Calculated properties

Ti2CN (P4/nmm), 2/2 superlattice
functional: PBEsol
D(E) averaged from about 0.4 eV below to about 0.4 eV above EF: 0.276 states/eV per atom

Ti (P6/mmm), at 6 GPa
functional: LAK
mean atomic volume: 17 Å3/atom
experiment: Ti (P63/mmc) at ambient pressure: volume = 17.64 Å³/atom (diffraction)

zinc-blende GaAs (F-43m), at 8 GPa
functional: GW (G₀W₀@PBEsol)
computed Eg: 1.6 eV
experiment: GaAs (sphalerite, F-43m) at ambient pressure: band gap = 1.43 eV (at Γ)

TiWRuC (titanium tungsten ruthenium carbide) (P-6m2)
functional: r2SCAN
ΔEf: -0.4 eV atom⁻¹

Li-In compound Li3In2 (R-3m)
functional: PBEsol
D(E) averaged from about 0.2 eV below to about 0.2 eV above EF: 0.210 states/eV per atom
Drude ħω_p (rms average over x, y and z): 5.436 eV
ab-plane unscreened plasma frequency: 5.748 eV
Drude ħω_p (c-axis component): 4.751 eV
direction-averaged ρλ: 16.78 10⁻¹⁶ Ω m²
basal-plane ρλ: 15.20 10⁻¹⁶ Ω m²

Ge5Si (P3m1), under biaxial strain of +1.5% in the (11-20) plane
functional: PBEsol
cell length a: 4.029 Å
cell length c: 9.908 Å
mass density: 4.715 g cm⁻³
average nearest-neighbor distance ⟨dNN⟩: 2.447 Å
shortest center-to-vertex distance in the Ge coordination polyhedron: 2.432 Å
longest Ge–X distance (X = first-shell neighbor): 2.493 Å

MgHgS2 (magnesium mercury sulfide) (P-4m2)
functional: PBEsol
lowest zone-center optical phonon frequency (negative if imaginary): 51.13 cm⁻¹

antiperovskite Ni3CdC (Pm-3m)
functional: PBE
remark: doubtful: it includes the strain energy of another functional's geometry
ΔEf: 0.0 eV atom⁻¹

fcc Cu, under biaxial strain of -2.25% in the (001) plane
functional: PBE
remark: doubtful
strain energy per atom: 6.345 meV atom⁻¹

BeZnS2 (P3m1)
functional: PET-OMAD-S (machine-learned potential)
remark: without LO-TO splitting
highest-frequency Γ mode without LO–TO splitting: 569 cm⁻¹

CoB (cobalt boride) (Pnma)
functional: PET-OMAD-S (machine-learned potential)
bulk modulus B0: 319 GPa

pyrite-type PtAs2
functional: PBEsol
cell length a: 5.987 Å
mass density: 10.68 g cm⁻³
average nearest-neighbor distance ⟨dNN⟩: 2.452 Å
experiment: a = 5.968 Å (pyrite, 298 K, X-ray diffraction), density = 10.6 g/cm³ (sperrylite, natural mineral)

HfRuNiSi2 (hafnium ruthenium nickel silicide) (I-4m2)
functional: PBE
ΔEf: -0.7 eV atom⁻¹

beta′-MgAg
functional: PBE+SOC
D(E) averaged from about 0.2 eV below to about 0.2 eV above EF: 0.277 states/eV per atom
avg. Fermi velocity vF: 12.67 10⁵ m/s

VZn3 (Pm-3m)
functional: rSCAN
mean atomic volume: 13 Å3/atom
experiment: volume = 14.24 Å³/atom (diffraction)

alpha-quartz SiO2 (P3121), under biaxial strain of -2.4% in the (0001) plane
functional: PBEsol
out-of-plane strain normal to (0001): 0.476 %

VMoC (vanadium molybdenum carbide) (I-4m2)
functional: PBEsol
mean atomic volume: 12 Å3/atom

BN (Fmm2), under biaxial strain of -1.5% in the (010) plane
functional: rev-vdW-DF2
mean atomic volume: 9 Å3/atom
experiment: unstrained BN (F-43m): volume = 5.91 Å³/atom (diffraction)

CuAlTe2 (copper aluminum telluride) (R-3m)
functional: PBEsol
bulk modulus B0: 48 GPa

MoSi2-type Ti2Pd (I4/mmm), +1.5% biaxial strain in the (001) plane
functional: r2SCAN
basal-plane ρλ: 10.04 10⁻¹⁶ Ω m²
c-axis resistivity scaling figure of merit (ρ0λ): 16.24 10⁻¹⁶ Ω m²
strain energy per atom: 4.363 meV atom⁻¹
direction-averaged in-plane stress σip (positive for tension): 2.967 GPa

A15 Nb3Sn
functional: PET-OMAD-S (machine-learned potential)
mean atomic volume: 18 Å3/atom
experiment: volume = 18.49 Å³/atom (diffraction)

diamond-cubic Ge (Fd-3m), under biaxial strain of -0.75% in the (001) plane
functional: PBE
mean atomic volume: 24 Å3/atom
experiment: unstrained Ge (Fd-3m): volume = 22.64 Å³/atom (298 K, diffraction)

ZrVC2 (P4/mmm)
functional: r2SCAN
Debye temperature (elastic): 797.0 K

cubic antiperovskite MgCNi3, -3% equibiaxial strain in (001), other strain components zero
functional: PBEsol
D(E) averaged from about 0.2 eV below to about 0.2 eV above EF: 0.828 states/eV per atom
Drude ħω_p (rms average over x, y and z): 3.536 eV
ab-plane unscreened plasma frequency: 3.554 eV
Drude ħω_p (c-axis component): 3.500 eV
direction-averaged ρλ: 10.41 10⁻¹⁶ Ω m²
basal-plane ρλ: 10.49 10⁻¹⁶ Ω m²
experiment: unstrained MgCNi3 (Pm-3m): plasma energy = 2.11 eV (polycrystal, 300 K, Drude-Lorentz fit to infrared conductivity)